Simulation summary

Crystal; Symmetry; Case; measured; Theory; Remark; Result
MgZnO2; P3m1; -1% uniaxial strain along [0001]; MgZnO2 (alloy, P63mc): band gap = 4.5 eV (film); HSE06@PBE; -; calculated Eg (direct) 3.491 eV
BiCaO6Ta; F-43m, no. 216; on the lattice of CaTaNbO6; -; DFT (PBEsol); -; "average nearest-neighbor distance ⟨dNN⟩ 2.020 angstrom; average nearest-neighbor distance at the 6-coordinate Bi site 2.009 angstrom"
α-nickel(II) sulfide; P6_3/mmc, no. 194; +2% biaxial strain in the (0001) plane, other dimensions held; unstrained NiS (hexagonal NiAs-type, low-temperature phase, P63/mmc): band gap = 0.15 eV (single crystal, optical reflectivity); DFT (PBEsol); -; calculated band gap 0.0 eV
InGaN2; P-4m2; +3% uniaxial strain along [110], other dimensions held; -; PET-OMAD-S (machine-learned potential); -; "strain energy 7.593 meV atom⁻¹; applied uniaxial stress (σ > 0 for tension) 5.986 GPa"
2H-CuScO2; P63/mmc; -1% biaxial strain in the (0001) plane; -; DFT (PBEsol); doubtful; relative change in the (0001) interplanar spacing 0.577 %
Sc4InN5; C2/m; -; -; DFT (PBEsol); -; "a 10.53 angstrom; cell length b 3.192 angstrom; unit-cell parameter c 7.788 angstrom; ρ 5.303 g cm⁻³; average nearest-neighbor distance ⟨dNN⟩ 2.208 angstrom; lattice angle β of the conventional cell 119.3 deg"
BiNa2SbSc; P4/nmm, no. 129; +0.8% biaxial strain in the (001) plane; -; PET-OMat-S (machine-learned potential); -; "strain energy 1.308 meV atom⁻¹; ⟨σ∥⟩ (tension positive) 0.807 GPa"
CaSnO3; Pm-3m; on the lattice of PbSnO3; unstrained CaSnO3 (Pnma): shear modulus = 88 GPa (powder, ultrasonic interferometry); PET-MAD-S 1.6 (machine-learned potential); -; "isotropic shear modulus μ (Hill approximation) 86.14 GPa; E_VRH 212.4 GPa; elastic stiffness coefficient c11 276.4 GPa; elastic stiffness coefficient c12 60.34 GPa; elastic stiffness coefficient c44 73.99 GPa"
BiCl6Li; R-3, no. 148; -1% uniaxial strain along [0001]; -; DFT (PBEsol); without LO-TO splitting; highest phonon wavenumber at q = 0 (without LO–TO splitting) 270 cm-1
lithium hexafluoroarsenate (LiAsF6); R-3, no. 148; -; -; PBE0@PBE; -; calculated band gap 9.0 eV
ordered Na0.5Li0.5BO2; I-4, no. 82; -1.2% uniaxial strain along [110]; -; SCAN; -; calculated band gap 7.4 eV
FeGeSi; Ima2, no. 46; spins alternating (110) planes; -; DFT (PBEsol); doubtful; mean density of states in a window of roughly ±0.4 eV centred on EF 0.808 states/eV per atom
La5O9Sc; P3m1, no. 156; -; -; DFT (PBE); -; electron effective mass m* 1.86 m_e
ordered Sc0.5In0.25Al0.25N; Cmmm, no. 65; +2% uniaxial strain along [100]; -; MACE-MPA-0 (machine-learned potential); -; mean atomic volume 11 Å³ per atom
ordered Ta0.5Nb1.5AsN; Pmm2, no. 25; -; -; r2SCAN meta-GGA; -; mean atomic volume 14 Å³ per atom
cubic CaZrO3; Pm-3m; at 4.5 GPa; CaZrO3 (Pm-3m) at ambient pressure: volume = 12.99 Å³/atom (diffraction); rigid-ion Morse (force field); -; mean atomic volume 14 Å³ per atom